A15 AlNb3 (Pm-3n, #223), uniaxial strain ∥ [001]: -0.5%; r2SCAN+SOC; DOS within ~0.2 eV of E_F 1.451 states/eV per atom; strain-induced change in total energy -0.197 meV/atom; uniaxial normal stress (compression negative) 0.045 GPa
AlAg2Ti (Fm-3m, #225); SevenNet-0 (machine-learned potential); lowest zone-center optical phonon frequency (negative if imaginary) 82.14 cm⁻¹
TaSnSe4 (C2/m, #12); MS-PBEl (remark: doubtful: it includes the strain energy of another functional's geometry); E_form -0.48 eV per atom
CaRuNi3O8 (R-3m); r²SCAN; net magnetic moment μ 0.45 μB/atom
RbKAgP (P21/m); SevenNet-l3i5 (machine-learned potential); E_form -0.35 eV per atom
MnGe7SeTe7 (Cm, #8); PBEsol (remark: doubtful: the gap is so narrow that the bands may be inverted); harmonic average of the effective mass of holes over crystal directions 0.150 mₑ
AgCrHf2 (P4/mmm, #123); AM05; DOS within ~0.2 eV of E_F 0.945 states/eV per atom; avg. Fermi velocity v_F 3.166 10⁵ m/s
Ta2CaO6 (P4/mmm, #123); PBEsol; calculated E_g (direct) 2.697 eV
ordered Cd0.8Mg0.2O (I4/m, #87); PBEsol; E_form -1.39 eV per atom
ordered GaSe0.5S0.5 (P2/m, #10), uniaxial strain ∥ [010]: -1%; HSE06; calculated E_g (direct) 2.654 eV
TaYO4 (Cmc21, #36); HSE06; calculated VBM–CBM gap 5.08 eV [experiment: TaYO4 (phase not stated): optical gap 5.1 eV (absorbance spectrum)]
MgTe (P42/mnm, #136), +1% [100] uniaxial strain, lateral dimensions fixed; r²SCAN (remark: doubtful: the k-points may have missed a band edge, or a crossing of bands); calculated VBM–CBM gap 3.05 eV [experiment: unstrained MgTe (phase not stated): band gap 3.49 eV]
Na2CAs2 (I4/mmm); PBEsol; extinction coefficient k at 193 nm 1.483
TiCrN2 (Cm, #8); r²SCAN; DOS within ~0.4 eV of E_F 0.263 states/eV per atom; maximum atom-resolved spin moment 2.323 Bohr magnetons
InGa6As5Bi2 (Imm2), +0.75% biaxial strain in the (001) plane; r²SCAN; cell parameter a 4.191 Å; b 4.222 Å; c 41.45 Å; crystallographic density D_x 6.003 g cm⁻³; mean nearest-neighbour (NN) spacing 2.548 Å; shortest As–neighbor distance in the first coordination shell 2.497 Å
TaBiO4 (P2/c, #13), fixed InTaO4 cell; HSE06; CBM effective mass 0.85 mₑ
TlNa2PTe4 (I-42m, #121); MS2; CBM effective mass 0.52 mₑ
2H-SiC (P63mc, #186), from an initial WZ structure; r²SCAN; lowest zone-center optical phonon frequency (negative if imaginary) 270.7 cm⁻¹; direction-averaged optical dielectric constant 6.587; n_avg (long-wavelength limit, mean over directions) 2.566; double refraction (n_e − n_o) 0.066 [experiment: electronic permittivity 6.51 (2H, in the basal plane), refractive index 2.6686 (2H, at 500 nm); SiC (moissanite, P63mc): size of the birefringence 0.043 (synthetic)]
MnCu2 (Immm); PBEsol; E_form 0.14 eV per atom
FeBr3 (R-3, #148); HSE06; calculated E_g (direct) 2.477 eV; maximum atom-resolved spin moment 4.092 Bohr magnetons [experiment: ordered moment 4.9 μB (single crystal, for Fe, 4.8 K, single-crystal neutron diffraction)]
ordered CaS0.8Se0.2 (C2/m, #12); PET-OMat-S (machine-learned potential); E_form -2.13 eV per atom
Al3Cu2 (P-3m1, #164), uniaxial strain ∥ [1-100]: +2.4%; PET-OMAD-S (machine-learned potential); volume per atom 14.6 A^3/atom
GaMgSiN3 (Cc, #9); GLLB-SC; calculated E_g (direct) 5.813 eV
Pb4SnS2Te3 (I4mm, #107), +1.6% (001) biaxial strain, out-of-plane dimension fixed; rSCAN; calculated E_g (direct) 0.344 eV